First-principles data

C<sub>6</sub>H<sub>9</sub>N<sub>3</sub>S<sub>2</sub> (No. 4), -3% biaxial strain in the (001) plane by rVV10 → cell length a 5.877 Å, unit-cell parameter b 7.190 Å, c-axis lattice parameter 10.32 Å, crystallographic density D<sub>x</sub> 1.428 g/cm3, mean distance to the closest neighbouring atom 1.186 Å, minimum first-shell distance around C 1.084 Å
URh2Si2 (I4/mmm) by GGA-PBEsol → cell length a 3.962 Å, c-axis lattice parameter 10.01 Å, crystallographic density D<sub>x</sub> 10.56 g/cm3, mean distance to the closest neighbouring atom 2.496 Å; vs lab value: a = 3.994, c = 9.993 Å (diffraction)
PtAuPb<sub>2</sub> (No. 164) by r²SCAN → cell length a 4.491 Å, c-axis lattice parameter 5.506 Å, crystallographic density D<sub>x</sub> 13.92 g/cm3, mean distance to the closest neighbouring atom 2.818 Å, minimum nearest-neighbour distance for Au 2.753 Å
Mn3Co3Ni2 (Immm), +1% biaxial strain in the (100) plane by GGA-PBEsol → cell length a 2.880 Å, unit-cell parameter b 3.906 Å, c-axis lattice parameter 15.56 Å, crystallographic density D<sub>x</sub> 8.710 g/cm3, mean distance to the closest neighbouring atom 2.404 Å, minimum first-shell distance around Mn 2.385 Å
PbNb<sub>6</sub>S<sub>16</sub> (No. 38), at 4 GPa by r²SCAN → cell length a 4.628 Å, unit-cell parameter b 12.55 Å, c-axis lattice parameter 17.01 Å, crystallographic density D<sub>x</sub> 4.294 g/cm3, mean distance to the closest neighbouring atom 2.378 Å, minimum first-shell distance around Pb 2.986 Å
GeSiC (P-3m1), -3.6% biaxial strain in the (0001) plane by r2SCAN+rVV10 → cell length a 2.936 Å, c-axis lattice parameter 11.09 Å, crystallographic density D<sub>x</sub> 4.521 g/cm3, mean distance to the closest neighbouring atom 1.877 Å, minimum first-shell distance around C 1.816 Å, distance from C to its farthest first-shell neighbor 1.999 Å
Na<sub>2</sub>IrF<sub>6</sub> (disodium hexafluoroiridate) (No. 162), +1% biaxial strain in the (0001) plane by HSE → cell length a 5.534 Å, c-axis lattice parameter 4.644 Å, crystallographic density D<sub>x</sub> 4.748 g/cm3, mean distance to the closest neighbouring atom 2.026 Å, minimum first-shell distance around F 1.940 Å, distance from F to its farthest first-shell neighbor 1.940 Å
CdAl<sub>4</sub>As<sub>2</sub>P<sub>2</sub>S (No. 6), +0.75% biaxial strain in the (001) plane by HSE → cell length a 6.916 Å, unit-cell parameter b 3.994 Å, c-axis lattice parameter 16.44 Å, crystallographic density D<sub>x</sub> 3.429 g/cm3, mean distance to the closest neighbouring atom 2.397 Å, minimum first-shell distance around As 2.449 Å